DFT results

hybrid DFT (HSE06) predicts that Ta4Cr3 (I4/mmm) (on the lattice of Ta4Mo3) has a calculated band gap of 0.0 eV.
hybrid DFT (HSE06) predicts that Cu2InAlS2Se2 (P1) has a lowest optical phonon at the zone centre (negative if imaginary) of 65.93 cm⁻¹.
DFT (PBEsol) gives Zr2Ti4CuAgN2 (I4/mmm) a bulk modulus of 173 GPa.
optB88-vdW predicts that tungsten(VI) oxide (P4/nmm) (remark: without LO-TO splitting) has a top optical phonon of 1001 cm-1.
EV93 gives magnesium pyrovanadate (C2/m) (-0.5% biaxial strain in the (100) plane) a mean electronic relative permittivity of 4.108 and a long-wavelength refractive index (mean over directions) of 2.027.
hybrid DFT (HSE06) gives Fe2Pt intermetallic (Fd-3m) a calculated band gap of 0.0 eV.
PET-OMAD-S (machine-learned potential) gives the potassium tin hydride KSnH (Ama2) (-2% biaxial strain in the (001) plane) a volume of 26 Å³/atom.
SevenNet-0+D3(BJ) (machine-learned potential) predicts that Hf3ZrO8 (P2/m) has a shear modulus (Hill average) of 89.28 GPa, a Young's modulus (Hill average) of 232.9 GPa, a Poisson's ratio (Hill average) of 0.304, a longitudinal speed of sound in a polycrystal of 6.210 km/s, a transverse speed of sound in a polycrystal of 3.294 km/s and an elastic Debye temperature of 469.9 K.
WC gives NaMgSb (F-43m) a mean electron mass of 0.09 m_e.
r²SCAN+D4 gives α-B (R-3m) (-2.4% biaxial strain in the (0001) plane) a volume of 7 Å³/atom. As measured, unstrained B (R-3m) has a volume of 7.32 Å³/atom (diffraction).
DFT (PBEsol) predicts that Zn2PN3 (Cmc21) (-1% uniaxial strain along [100]) has a volume of 10 Å³/atom.
hybrid DFT (HSE06) predicts that KNa2TlBrCl3 (Pm) (-3% biaxial strain in the (001) plane) has a volume of 28 Å³/atom.
HSE06+D3 gives CClN (Pmmn) (at 6 GPa) a lattice constant a of 3.378 Å, a lattice constant b of 5.000 Å, a lattice constant c of 5.415 Å, a density of 2.232 g/cm³, a mean distance to the nearest neighbour of 1.301 Å and a shortest distance from C to its first shell of neighbours of 1.155 Å. Measurements on CClN (Pmmn) find a = 3.977, b = 5.684, c = 5.74 Å (diffraction, on the paper's own axes).
PBEsol+DMFT predicts that Ti3PtS3Se5 (P3m1) has a largest lasting moment of a d shell in the paramagnet of 0.070 μB, a largest instantaneous moment of a d shell of 1.471 μB and a mass enhancement of the quasiparticles of 1.105.
DFT (PBEsol) gives Heusler ZrNi2In (remark: without LO-TO splitting) a top optical phonon of 202 cm-1.
DFT (r2SCAN) predicts that the cesium cobalt sulfide CsCoS2 (Immm) (-3.6% uniaxial strain along [001], other dimensions held) has a lowest optical phonon at the zone centre (negative if imaginary) of 20.88 cm⁻¹.
DFT (LDA) predicts that zinc-blende aluminum arsenide (F-43m) has a calculated smallest direct gap of 1.930 eV. As measured, it has a smallest direct gap of 3.01 eV (300 K).
SOGGA predicts that Cd7S4TeSe2 (Cm) has a volume of 27 Å³/atom.
DFT (PBEsol) predicts that A15 iron (+2.4% biaxial strain in the (001) plane) has a net moment of 2.1 μB/atom. Measurements on unstrained Fe (α, bcc) find a saturation moment per atom of 2.2 μB (low temperature).
WC predicts that Fr2BaSrF6 (Fm-3m) (remark: doubtful: it includes the strain energy of another functional's geometry) has an energy of mixing from FrSrF3 and FrBaF3 in the Pm-3m structure of -0.647 meV/atom.
hybrid DFT (HSE06) predicts that 2-manganese tetraphosphide has a volume of 14 Å³/atom. When MnP4 (P-1) is measured, the volume is 14.61 Å³/atom (diffraction).
DFT (PBEsol) predicts that MnPb intermetallic (P213) has a lowest optical phonon at the zone centre (negative if imaginary) of 42.34 cm⁻¹.
r²SCAN+D3(BJ) gives In4Se5S (Cm) (+2.4% uniaxial strain along [010]) a longest distance from Se to its first shell of neighbours of 2.840 Å and a mean transverse strain of -0.671 %.
optB88-vdW predicts that beta-cristobalite SiO2 (I-42d) (-2% uniaxial strain along [110]) has a calculated smallest direct gap of 6.171 eV. In experiments on unstrained SiO2 (P42/mnm), the optical gap is 8.75 eV (single crystal, 290 K, optical absorption threshold).